DFT results

* cubic FeNi2Sb (Fm-3m): r2SCAN meta-GGA (remark: not the ground state) atomic volume 13.3 Å^3/atom
* TiS (P-6m2): HSE06 hybrid DFT atomic volume 14.4 Å^3/atom; vs experiment: TiS (R-3m): volume 14.86 Å³/atom (diffraction)
* tetragonal BaAg2SnSe4 (I-4): DFT (PBEsol) atomic volume 26.5 Å^3/atom; vs experiment: BaAg2SnSe4 (I222): volume 27.81 Å³/atom (298 K, diffraction)
* rhombohedral Sc2CF2 (R-3m): rev-vdW-DF2 atomic volume 13.2 Å^3/atom
* orthorhombic ZrCrSi4C6 (Pmm2), -1% uniaxial strain parallel to [001]: PET-OMat-S (machine-learned potential) atomic volume 11.4 Å^3/atom
* Mn4SnSe8 (R-3m), spins alternating (10-10) planes: r2SCAN meta-GGA atomic volume 23.9 Å^3/atom
* orthorhombic LiNaAl2Se4 (Fmm2): DFT (PBEsol) atomic volume 24.6 Å^3/atom
* trigonal VNb3C2N2 (P3m1): MACE-MPA-0 (machine-learned potential) atomic volume 10.8 Å^3/atom
* cubic CaSc2O4 (calcium scandate) (Fd-3m): r2SCAN meta-GGA atomic volume 13.3 Å^3/atom; vs experiment: CaSc2O4 (Pnma): volume 12.20 Å³/atom (diffraction)
* rhombohedral AgAl4 (R-3m): r2SCAN meta-GGA atomic volume 16.2 Å^3/atom
* cubic La3Tl (Pm-3m): HISS atomic volume 33.5 Å^3/atom; vs experiment: volume 33.75 Å³/atom (diffraction)
* Sc4In2GaN7 (I4mm), +1.6% uniaxial strain along [001]: DFT (PBEsol) atomic volume 11.5 Å^3/atom